| formula | space group | case | theory | theoretical direct band gap [eV] | experiment |
|---|---|---|---|---|---|
| BN (boron nitride) | Fmm2, no. 42 | uniaxial strain ε = -1% along [010] | HSE06@PBE | 5.914 | BN (hexagonal (layered), P63/mmc): smallest direct gap 6.42 eV (film, 300 K, photocurrent excitation spectroscopy) |
| akimotoite (magnesium metasilicate) | R-3, no. 148 | - | HSE06@PBE | 8.091 | MgSiO3 (enstatite, Pbca): band gap 8.8 eV (300 K, normal-incidence specular reflectance) |
| ordered Ge0.75Si0.25 | P3m1, no. 156 | +1.5% biaxial (0001) strain at constant perpendicular cell length | PBE0 | 1.288 | - |
| Zn3SiO5 | R3m, no. 160 | - | LAK | 1.825 | - |
| Cd3HgZn2Te6 | P3m1, no. 156 | pressure: 3 GPa | HSE06@PBE | 1.184 | - |
| cubic aluminum nitride | F-43m, no. 216 | - | RPBE | 4.048 | AlN (F-43m): smallest direct gap 5.93 eV (film, spectroscopic ellipsometry) |
| LiBiHf2O6 | I-42m | at 4 GPa | PBE | 2.329 | - |
| LaYO3 | P3m1 | - | GW (G0W0@PBEsol) | 6.281 | - |